{"compound": "GaRu2P", "space_group": "P4/mmm, no. 123", "system": "neutral Ru-site vacancy (V_Ru), pure-element reservoirs, 32-atom supercell", "method": "r2SCAN+SOC", "remark": "doubtful: it includes the strain energy of another functional's geometry", "formation energy [eV]": 1.4}
{"compound": "Ti4CrCN4", "space_group": "C2/m", "system": "neutral N vacancy (next to 2 Cr and 4 Ti), 30-atom cell", "method": "GGA-PBEsol", "remark": "not the ground state", "mean outward relaxation of the nearest neighbours around the defect [angstrom]": 0.093, "maximum host-atom displacement [angstrom]": 0.125}
{"compound": "Nb5Te", "space_group": "Cmmm", "system": "neutral Nb vacancy (site 3 of 3), 24-atom cell, Nb-rich", "method": "HSE", "remark": "doubtful: it includes the strain energy of another functional's geometry", "formation energy [eV]": 3.3}
{"compound": "Sn2Cu", "space_group": "Fm-3m, no. 225", "system": "substitutional Pb on the Sn site (Pb_Sn), 1/16 substitution", "method": "GGA-PBEsol", "ΔE_sub [eV]": 0.3}
{"compound": "ordered Si0.5Ge0.25Sn0.25", "space_group": "Imm2, no. 44", "method": "HSE", "near-Fermi-level density of states (DOS, window half-width ≈ 0.4 eV) [states/eV per atom]": 0.019}
{"compound": "CuLuO2", "space_group": "P63/mmc, no. 194", "system": "neutral He interstitial (He_i), pure-element reservoirs, 32-atom supercell", "method": "PET-OMat-S (machine-learned potential)", "formation energy [eV]": 0.5}
{"compound": "Ag2SiSeTe2", "space_group": "Cmc21", "method": "mBEEF", "remark": "doubtful: it includes the strain energy of another functional's geometry", "ΔEf [eV atom⁻¹]": -0.2}
{"compound": "Sn3O4", "space_group": "P21/c", "expt.": "Sn3O4 (P21/c): band gap = 2.46 eV (powder, nanostructure, UV-vis diffuse reflectance)", "method": "HSEsol", "calculated bandgap energy [eV]": 2.5}
{"compound": "ordered W0.4Mo0.6S0.4Se1.6", "space_group": "Cm, no. 8", "method": "HSE12s", "remark": "doubtful: the k-points may have missed a band edge, or a crossing of bands", "calculated direct band gap [eV]": 1.971}
{"compound": "Ni2Co3Fe2 (100)", "space_group": "C2/m, no. 12", "system": "film thickness 3.8 Å", "method": "GGA-PBEsol", "surface energy [J/m^2]": 2.9}
{"compound": "AlCuCoTa", "space_group": "F-43m, no. 216", "system": "substitutional Ir on the Co site (Ir_Co), 1/8 substitution", "method": "mBJ", "calculated gap between the highest occupied and lowest unoccupied levels [eV]": 0.093}
{"compound": "ordered HgSe0.5S0.5", "space_group": "P21/m, no. 11", "method": "HSE06+D3(BJ)", "remark": "doubtful: it includes the strain energy of another functional's geometry", "ΔEf [eV atom⁻¹]": -0.2}
{"compound": "Nb2RhS6", "space_group": "C2/m", "method": "rMS-RPBEl", "near-Fermi-level density of states (DOS, window half-width ≈ 0.2 eV) [states/eV per atom]": 0.258}
{"compound": "ZnCuPt2", "space_group": "I4/mmm, no. 139", "method": "HSE", "remark": "doubtful: it includes the strain energy of another functional's geometry", "ΔEf [eV atom⁻¹]": -0.5}
{"compound": "MoV5", "space_group": "Cmmm, no. 65", "method": "r²SCAN", "near-Fermi-level density of states (DOS, window half-width ≈ 0.4 eV) [states/eV per atom]": 1.324}
{"compound": "AlGa2P3", "space_group": "C2, no. 5", "method": "GGA-PBEsol", "volume [Å3/atom]": 20}